Computed values

With PBE, we obtain for the (101̄0) face of trigonal Al₂Cu (#164) (9.8 Å film) a DOS near EF (about ±0.2 eV) of 0.354 states/eV per atom. With WC, we obtain for the (1 0 0) face of tetragonal Cd₂HgTe₃ (#119) (4.7 Å film) a CBM depth below vacuum of 3.84 eV. With PBE, we obtain for a substitutional Si impurity at the In site (Si_{In}) (site 1 of 5) in triclinic In₅AlSb₆ (#1) (1 in 10) a ΔE_sub of 1.15 eV. Calculations on IrPd2NiSi2 (P3m1) with PBE yield a DOS near EF (about ±0.2 eV) of 0.383 states/eV per atom. With PBEsol, we obtain for a neutral P-on-In antisite (site 2 of 3) in In3AlN3P (Pm) (32-atom cell, from the pure elements) an E_f of -0.89 eV. Calculations on a substitutional Ga impurity at the Pb site (Ga_{Pb}) (site 3 of 5) in monoclinic PZT 60/40 (Pb₅Zr₃Ti₂O₁₅) (#8) (1 in 5) with PW91 yield a total spin moment per cell of 1 μB and a largest local spin magnetic moment μ_spin of 0.581 μB. Calculations on the (112̄0) face of trigonal Pb₃S₂Se (#164) (4.3 Å film) with PBE yield an ionization potential of 4.81 eV. With r2SCAN, we obtain for the (0 1 0) face of monoclinic MgSnO₂ (#11) (3.5 Å film) an ionization potential of 4.90 eV. Calculations on a neutral missing Ti atom (v_{Ti}) in 1T-titanium disulfide (under +3% of biaxial strain in the (0001) plane, 27-atom cell) with LDA yield a DOS near EF (about ±0.4 eV) of 0.402 states/eV per atom. Calculations on a substitutional Te impurity at the Se site (Te_{Se}) in hexagonal NbWS₂Se₂ (#187) (1 in 8) with SevenNet-l3i5 (machine-learned potential) (remark: doubtful: it includes the strain energy of another functional's geometry) yield a ΔE_sub of 0.79 eV. Calculations on a neutral In vacancy (site 1 of 3) in InGaN2 (P3m1) (36-atom cell) with PBEsol yield a total spin moment per cell of 3 μB and a largest local spin magnetic moment μ_spin of 0.513 μB. With rVV10, we obtain for hexagonal tin (Sn) (#194) (remark: doubtful) a DOS near EF (about ±0.2 eV) of 0.067 states/eV per atom. With PBEsol, we obtain for rhombohedral In₂GaAl₂As₅ (#160) (remark: without LO-TO splitting) a highest phonon wavenumber at q = 0 (without LO–TO splitting) of 365 cm^-1. Calculations on the (0 1 0) face of orthorhombic Ga₃P₂Sb (#44) (18.2 Å film) with RPBE yield an ionization potential of 4.39 eV. Calculations on the (1 0 0) face of tetragonal Cd₂Al₅ (#139) (7.4 Å film) with PW91 yield a WF of 3.77 eV. With PBEsol+D3, we obtain for an isolated sheet of In₃Sb₃SeS₂Te₆ (remark: doubtful) an ionization potential of 5.50 eV. With vdW-DF-C09, we obtain for a (001)-oriented film of magnesium metasilicate (MgSiO₃) (about 7 Å thick, with S for the outermost O) a CBM depth below vacuum of 4.36 eV. With PBEsol, we obtain for the (112̄0) face of hexagonal BiPd (#194) (6.4 Å film) a DOS near EF (about ±0.2 eV) of 0.749 states/eV per atom. With PBEsol, we obtain for monoclinic Ni₃Al₄ (#12) a formation energy per atom of -0.41 eV per atom. With PBEsol, we obtain for a substitutional As impurity at the Te site (As_{Te}) (site 1 of 3) in a sheet of Hf₂ZrSe₃Te₃ (16.7% As) a WF of 5.30 eV. Calculations on the (010) surface of Cu2SnS3 (Cc) (11.4 Å film) with PBEsol yield an ionization potential of 4.92 eV. Experimentally, Cu2SnS3 (Cc) has an ionisation energy of 5.18 eV (powder, photoemission yield spectroscopy). Calculations on Hf2Ti3CN4 (R3m) with PBEsol yield a DOS near EF (about ±0.4 eV) of 0.337 states/eV per atom. Calculations on Si substituting for Ge in B20 CoGe (P213) (1 in 16) with PBEsol yield a calculated energy gap between occupied and unoccupied states of 0.000 eV. Calculations on a neutral missing N atom (v_{N}) (site 1 of 4) in orthorhombic HfZr₂TiN₄ (#25) (32-atom cell) with r2SCAN yield a mean outward NN displacement Δr around the defect of 0.056 Å and a largest atomic shift in the host crystal of 0.078 Å. Calculations on the (11-20) surface of GeSi3 (R3m) (15.5 Å film, hydrogen-capped) with PBEsol yield a CBM depth below vacuum of 3.78 eV. Calculations on the (001) surface of ZnSnO3 (C2/m) (15.3 Å film) with SevenNet-l3i5 (machine-learned potential) yield a surface energy per unit area of 0.78 J/m². With MS2, we obtain for a substitutional Se impurity at the As site (Se_{As}) in hexagonal Ca₂Y₂CAs₂ (#187) (12.5% Se) (remark: doubtful) a DOS near EF (about ±0.4 eV) of 0.191 states/eV per atom. With PBE, we obtain for triclinic YScTa₂O₈ (#1) an effective mass of electrons of 2.13 m₀. With MACE-MPA-0 (machine-learned potential), we obtain for a substitutional O impurity at the N site (O_{N}) in rhombohedral Zr₃N₂ (#167) (1 in 12) a ΔE_sub of -1.65 eV. Calculations on an isolated sheet of rhombohedral BiSbSe₃ (#160) (3 layers) with HSE06 (remark: doubtful) yield a CBM depth below vacuum of 4.90 eV. Calculations on the (0 0 1) face of rocksalt lead sulfide (18.0 Å film) with PBEsol yield an ionization potential of 4.44 eV. Measurements on PbS (Fm-3m) find an ionisation energy of 5 eV (photoemission threshold). Calculations on orthorhombic Mg₃ZnF₈ (#71) with r2SCAN yield a mean interatomic distance between zinc and its 6 nearest neighbouring atoms of 2.029 Å.